DFT results

formula	space group	case	functional	remark	computed bandgap [eV]	lab value
InTe	No. 194	-	GW (G0W0 from PBE)	doubtful: the step to a band edge, which was taken from another method's bands, may not hold here	0.68	InTe (P63/mmc): band gap 1.8 eV (film, 2 layers, scanning tunnelling spectroscopy)
RbCuGaN2	No. 115	at the lattice parameters of RbCuAlN2	PBE	-	0.00	-
YSc2GaN4	No. 166	-	PBEsol	-	0.39	-
Pb3Zr2O7	No. 139	P = 12 GPa	PBEsol	-	1.98	-
In4Se3S	No. 156	biaxially strained by +1% in the (0001) plane	PBE+D3	-	0.27	-
PdNi3Si4	No. 6	biaxially strained by +2.25% in the (100) plane	LDA	-	0.00	-
TaVO5	No. 6	at the lattice parameters of TaNbO5	PBEsol	-	0.53	-
GaAlN2	No. 160	sheared by +2.25% between the [11-20] and [1-100] axes	PBE0@PBE	-	4.59	-
alpha-Ga4GeO8	No. 12	biaxially strained by -2% in the (010) plane	PBE+D3	-	2.43	-
Al2PAs	R3m	+1.5% uniaxial strain along [0001]	GW (G0W0 from PBE)	-	1.99	-
ZnSn3O4	No. 99	P = 2 GPa	rev-vdW-DF2	-	0.81	-
Pb2ZrTiO6	No. 99	-	PBE	-	2.39	-